We ran PBEsol on AgCuAl (P3m1) (strained +2.25% in shear between [1-100] and [11-20]) and found that its mean nearest-neighbour distance is 2.590 angstrom, its shortest Cu–X distance (X in the first shell) is 2.528 angstrom and its longest Cu bond length in the first coordination shell is 2.835 angstrom.
When In4AsN3 (P-43m) (+2.25% [111] uniaxial strain, lateral dimensions fixed) is calculated with PBE+SOC, the calculated bandgap is 0.00 eV.
We ran LDA on YAu2Cd (Fm-3m) and found that its N(E) within ~0.2 eV of EF is 0.533 states/eV per atom and its average electron speed at the Fermi level is 7.300 10⁵ m/s.
Measurements on MgTe (P63mc) find a volume of 33.00 Å³/atom (diffraction). When MgTe (F-43m) is calculated with revPBE+D3(BJ), the average volume per atom is 32.3 Å^3/atom.
We ran EAM (force field) on Ag2CuAl9 (P4/mmm) (ε_biax = +0.8% in the (001) plane) and found that its average volume per atom is 16.4 Å^3/atom.
We ran HSE06@PBE on CsAsF6 (R-3) and found that its calculated bandgap is 8.32 eV.
When ordered CdS0.25Se0.25Te0.5 (C2/m) is calculated with SevenNet-0 (machine-learned potential), the formation energy from the elements is -0.38 eV atom⁻¹.
Experiment gives BaTiO3 (P4mm) a volume of 12.86 Å³/atom (diffraction). When tetragonal BaTiO3 (P4mm) is calculated with r²SCAN+D3(BJ), the average volume per atom is 12.8 Å^3/atom.
When Ca2ZrSnO6 (Fm-3m) is calculated with WC, the calculated bandgap is 3.68 eV.
When a sheet of NbOBrI is calculated with LAK, the CBM effective mass is 0.60 m_0.
When NaBa3BiO6 (R-3c) is calculated with LDA, the calculated minimum direct energy gap is 2.243 eV.
When WZ InP (+0.8% uniaxial deformation along [1-100]) is calculated with SevenNet-l3i5 (machine-learned potential), the softest optical mode frequency at q = 0 (negative if unstable) is 68.11 cm⁻¹.
We ran r²SCAN on H4MnO2Br2 (C2/m) (+1% uniaxial deformation along [010]) (remark: not the ground state; doubtful) and found that its CBM effective mass is 1.87 m_0.
When GaAlO3 (alloy, R-3c) is measured, the band gap is 6.45 eV (film, XPS energy-loss onset). We ran PBEsol on GaAlO3 (R32) (strained +4.5% in shear between [11-20] and [1-100]) and found that its calculated bandgap is 3.88 eV.
When ordered Hf0.5Ti0.5B (P21/m) is calculated with PET-OMat-S (machine-learned potential), the VRH shear modulus G is 154.5 GPa, the VRH Young's modulus is 362.6 GPa, the Poisson's ratio (Voigt–Reuss–Hill average) is 0.173, the polycrystalline P-wave velocity is 6.718 km s⁻¹, the transverse sound velocity vt of the polycrystalline aggregate is 4.223 km s⁻¹ and the Debye temperature from elastic wave velocities is 606.6 K.
Experimentally, Ni2In (P63/mmc) has a = 4.189, c = 5.123 Å (diffraction). We ran PBE on hexagonal Ni2In (P63/mmc) and found that its a is 4.320 angstrom, its c lattice constant is 5.258 angstrom, its mass per unit volume is 9.076 g/cm³, its mean nearest-neighbour distance is 2.539 angstrom, its shortest In–X distance (X in the first shell) is 2.494 angstrom and its longest In bond length in the first coordination shell is 2.819 angstrom.
When Sn3Si2GeSe12 (P2) (under 2.5 GPa pressure) is calculated with PBEsol (remark: doubtful), the directional harmonic mean hole mass ⟨1/mh*⟩⁻¹ is 0.551 m_0.
When SiO2 (P6222) (+2% biaxial strain in the (0001) plane) is calculated with PBE+D3(BJ) (remark: doubtful), the directional harmonic mean hole mass ⟨1/mh*⟩⁻¹ is 2.442 m_0.
When MgZn (Pmma) is measured, the band gap is 0 eV (oP4 (AuCd type), a metal, no gap). When MgZn (Pmma) is calculated with PBE, the calculated bandgap is 0.00 eV.
When CoPtAl2 (Imm2) is calculated with MACE-MPA-0 (machine-learned potential), the bulk elastic modulus is 192 GPa.
We ran PBEsol on SrPdGa3 (Cmcm) and found that its N(E) within ~0.2 eV of EF is 0.305 states/eV per atom.
As measured, SiC (R3m) has an electron mass of 1 m_e (15R). We ran GFN1-xTB (tight binding) on 15R-SiC (R3m) and found that its CBM effective mass is 0.55 m_0.
When In2GaYN4 (Pm) is calculated with optB88-vdW, the CBM effective mass is 0.11 m_0.
We ran LDA on ZnTiMoO6 (Cm) and found that its average volume per atom is 11.2 Å^3/atom.